First-principles data

Compound & Symmetry & Case & Method & Remark & Result & lab value \\
\hline
ScSeCl & Pmmn & - & HSE06+D3 & - & lattice parameter along the a axis 3.749 Å; cell parameter along the b axis 5.354 Å; lattice parameter c 7.582 Å; ρ$_{calc}$ 3.478 g/cm³; mean nearest-neighbour distance 2.565 Å; average spacing between neighboring layers 7.582 Å & - \\
GaTa$_5$Si$_2$ & No. 69 & Zn replacing Ga, 1 in 4 & r2SCAN & - & lattice parameter along the a axis 9.302 Å; cell parameter along the b axis 9.301 Å; lattice parameter c 11.89 Å; ⟨d⟩ from the doped site to its 10 NNs 2.781 Å; relative change in mean atomic volume -0.043 % & - \\
CuRh$_9$Mn$_2$ & No. 123 & - & r2SCAN & - & lattice parameter along the a axis 3.784 Å; lattice parameter c 11.39 Å & - \\
ScMnRh2 & Fm-3m & Co substituting for Rh, 1 in 16 & r2SCAN & - & lattice parameter along the a axis 6.232 Å; ⟨d⟩ from the doped site to its 8 NNs 2.665 Å; relative change in mean atomic volume -0.606 % & - \\
Al$_3$PtIr$_{14}$ & No. 65 & middle pair & r2SCAN & - & lattice parameter along the a axis 11.53 Å; cell parameter along the b axis 11.61 Å; lattice parameter c 7.630 Å; minimum distance between the two platinum atoms 3.815 Å & - \\
InRhRuHf & No. 216 & Al replacing In, 1 in 8 & r2SCAN & - & lattice parameter along the a axis 6.395 Å; ⟨d⟩ from the doped site to its 8 NNs 2.707 Å; relative change in mean atomic volume -1.012 % & - \\
15R-silicon carbide & - & Au replacing Si (site 2 of 5), 1 in 20 & r2SCAN & - & lattice parameter along the a axis 3.093 Å; lattice parameter c 38.22 Å; ⟨d⟩ from the doped site to its 4 NNs 2.130 Å; relative change in mean atomic volume 2.154 % & - \\
wurtzite-stannite MnCu$_2$SiS$_4$ & - & - & r2SCAN & - & lattice parameter along the a axis 7.491 Å; cell parameter along the b axis 6.380 Å; lattice parameter c 6.160 Å & a = 7.543, b = 6.446, c = 6.193 Å (single crystal, 293 K, single-crystal X-ray diffraction, on the paper's own axes) \\
SnHf$_3$O$_8$ & No. 3 & S replacing O (site 1 of 4), 1 in 16 & HSE06 & - & lattice parameter along the a axis 4.942 Å; cell parameter along the b axis 5.828 Å; lattice parameter c 5.282 Å; ⟨d⟩ from the doped site to its 3 NNs 2.418 Å; relative change in mean atomic volume 4.153 % & - \\
Bi$_2$OS$_2$ & No. 129 & Sb replacing Bi (4-fold site), 5% Sb & HSE06+D3 & - & lattice parameter along the a axis 3.925 Å; lattice parameter c 13.96 Å; ⟨d⟩ from the doped site to its 4 NNs 2.156 Å; relative change in mean atomic volume -0.189 % & - \\
SnCu$_2$MgSe$_4$ & No. 111 & I replacing Se, 1 in 16 & r2SCAN & - & lattice parameter along the a axis 5.845 Å; lattice parameter c 5.769 Å; ⟨d⟩ from the doped site to its 4 NNs 2.848 Å; relative change in mean atomic volume 2.693 % & - \\
Co3Se4O10Cl2 & C2/m & Li substituting for Co (site 1 of 2), 1 in 6 & r2SCAN & - & lattice parameter along the a axis 7.302 Å; cell parameter along the b axis 13.89 Å; lattice parameter c 5.804 Å; ⟨d⟩ from the doped site to its 4 NNs 2.150 Å; relative change in mean atomic volume -0.233 % & - \\
SnNiMn & No. 216 & - & PBEsol & - & lattice parameter along the a axis 5.784 Å & - \\
Zn$_2$Pd$_3$Ti & No. 123 & - & r2SCAN & - & lattice parameter along the a axis 2.879 Å; lattice parameter c 10.44 Å & - \\
Al$_4$RuMo & No. 65 & Ga replacing Al (next to 9 Al, 2 Mo and 3 Ru), 1 in 24 & r2SCAN & - & lattice parameter along the a axis 4.518 Å; cell parameter along the b axis 8.489 Å; lattice parameter c 4.522 Å; ⟨d⟩ from the doped site to its 14 NNs 2.850 Å; relative change in mean atomic volume 0.015 % & - \\
Zn$_2$CuTa & No. 99 & Hg replacing Zn (next to 4 Ta and 8 Zn), 1 in 16 & r2SCAN & - & lattice parameter along the a axis 2.829 Å; lattice parameter c 7.212 Å; ⟨d⟩ from the doped site to its 12 NNs 2.835 Å; relative change in mean atomic volume 1.657 % & - \\
B$_4$NP$_2$As & No. 8 & Zn replacing B (next to 3 As and 1 P), 1 in 16 & r2SCAN & - & lattice parameter along the a axis 5.894 Å; cell parameter along the b axis 2.995 Å; lattice parameter c 10.79 Å; ⟨d⟩ from the doped site to its 4 NNs 2.202 Å; relative change in mean atomic volume 3.781 % & - \\
AuTi$_3$C & No. 63 & N replacing C, 1 in 6 & r2SCAN & - & lattice parameter along the a axis 3.111 Å; cell parameter along the b axis 11.07 Å; lattice parameter c 8.415 Å; ⟨d⟩ from the doped site to its 6 NNs 2.107 Å; relative change in mean atomic volume -0.577 % & - \\
AuMnLa$_2$N & No. 123 & Co replacing Mn, 25% Co & r2SCAN & doubtful & lattice parameter along the a axis 5.303 Å; lattice parameter c 3.791 Å; ⟨d⟩ from the doped site to its 2 NNs 1.810 Å; relative change in mean atomic volume -1.619 % & - \\
BiIn$_2$Au$_2$ & No. 36 & - & r2SCAN & - & lattice parameter along the a axis 4.110 Å; cell parameter along the b axis 19.35 Å; lattice parameter c 6.004 Å; ρ$_{calc}$ 11.58 g/cm³; mean nearest-neighbour distance 2.860 Å; minimum distance between any two atoms 2.833 Å & - \\
rhombohedral germanium telluride & - & Cr replacing Ge, 12.5% Cr & r2SCAN & - & lattice parameter along the a axis 4.176 Å; lattice parameter c 10.69 Å; ⟨d⟩ from the doped site to its 6 NNs 2.935 Å; relative change in mean atomic volume -3.847 % & - \\
SnGa$_7$Ba$_2$ & No. 21 & Cu replacing Ga (site 3 of 5), 1 in 21 & r2SCAN & - & lattice parameter along the a axis 6.546 Å; cell parameter along the b axis 6.538 Å; lattice parameter c 10.85 Å; ⟨d⟩ from the doped site to its 4 NNs 2.653 Å; relative change in mean atomic volume -1.319 % & - \\
Ga$_7$P$_4$As$_2$Sb & No. 160 & Mg replacing Ga (site 3 of 7), 1 in 21 & r2SCAN & - & lattice parameter along the a axis 3.959 Å; lattice parameter c 68.80 Å; ⟨d⟩ from the doped site to its 4 NNs 2.564 Å; relative change in mean atomic volume 0.644 % & - \\
Sr3Ca2Al5Sn & P-6m2 & Cd substituting for Ca, 16.7% Cd & r2SCAN & - & lattice parameter along the a axis 5.687 Å; lattice parameter c 10.83 Å; ⟨d⟩ from the doped site to its 16 NNs 3.758 Å; relative change in mean atomic volume -0.282 % & - \\
Co$_6$SiGe$_2$ & No. 189 & Al replacing Ge, 1 in 6 & r2SCAN & - & lattice parameter along the a axis 6.623 Å; lattice parameter c 2.686 Å; ⟨d⟩ from the doped site to its 11 NNs 2.515 Å; relative change in mean atomic volume -0.194 % & - \\
NbIr & P4/mmm & Al substituting for Ir, 1 in 16 & r2SCAN & - & lattice parameter along the a axis 2.855 Å; lattice parameter c 3.897 Å; ⟨d⟩ from the doped site to its 12 NNs 2.863 Å; relative change in mean atomic volume 0.276 % & - \\
Cs4Re6Se13 & C2/c & - & r2SCAN & - & lattice parameter along the a axis 10.49 Å; cell parameter along the b axis 17.97 Å; lattice parameter c 14.35 Å; lattice angle β of the conventional cell 101.0 degrees & - \\
tetragonal AlPt$_3$ & No. 127 & Cr replacing Pt (site 1 of 3), 1 in 24 & r2SCAN & - & lattice parameter along the a axis 5.488 Å; lattice parameter c 7.835 Å; ⟨d⟩ from the doped site to its 12 NNs 2.761 Å; relative change in mean atomic volume 0.023 % & - \\
Cr4NiGaS8 & I-4m2 & As substituting for S (next to 3 Cr and 1 Ni), 1 in 16 & PBEsol & - & lattice parameter along the a axis 6.870 Å; lattice parameter c 9.712 Å; ⟨d⟩ from the doped site to its 4 NNs 2.360 Å; relative change in mean atomic volume -0.255 % & - \\
L12 Co$_3$Ti & No. 221 & Au replacing Co, 1 in 24 & PBEsol & - & lattice parameter along the a axis 3.572 Å; ⟨d⟩ from the doped site to its 12 NNs 2.605 Å; relative change in mean atomic volume 2.121 % & - \\
SnGe3Si6 & R3m & P substituting for Si (site 6 of 6), 1 in 42 & PBEsol & - & lattice parameter along the a axis 3.979 Å; lattice parameter c 48.44 Å; ⟨d⟩ from the doped site to its 4 NNs 2.373 Å; relative change in mean atomic volume -0.297 % & - \\
Zn$_2$HgTe$_3$ & No. 9 & In replacing Zn (site 2 of 2), 1 in 12 & r2SCAN & - & lattice parameter along the a axis 7.725 Å; cell parameter along the b axis 13.38 Å; lattice parameter c 7.714 Å; ⟨d⟩ from the doped site to its 4 NNs 2.861 Å; relative change in mean atomic volume 2.286 % & - \\